Compound	Symmetry	Case	Functional	Remark	Maximum zone-center phonon frequency (no LO-TO splitting) [cm-1]	experiment
GeSi3	R3m	+0.75% biaxial strain in the (0001) plane	Tersoff (force field)	without LO-TO splitting	508	Si0.75Ge0.25 (diamond-type random alloy, Fd-3m): highest zone-centre phonon 502 cm⁻¹ (film, 300 K, Raman scattering)
trigonal Mg2CdPAs	P3m1	+1.2% equibiaxial strain in (0001)	SevenNet-l3i5 (machine-learned potential)	without LO-TO splitting	272	-
PbHfO3	P4mm	-	DFT (PBEsol)	without LO-TO splitting	568	-
tetragonal tin hafnium oxide (SnHfO4)	I41/a	same cell size and shape as SnGeO4	DFT (PBEsol)	without LO-TO splitting	808	-
trigonal TiSn2SSe5	P3m1	-	DFT (LDA)	without LO-TO splitting	323	-
rhombohedral GaBPSb	R3m	-	DFT (r2SCAN)	without LO-TO splitting	689	-
tetragonal barium palladium antimonide (BaPd2Sb2)	P4/mmm	-	DFT (PBEsol)	without LO-TO splitting	189	-
orthorhombic strontium zirconium lead oxide (Sr2ZrPbO6)	Pmm2	-	MACE-MPA-0 (machine-learned potential)	without LO-TO splitting	678	-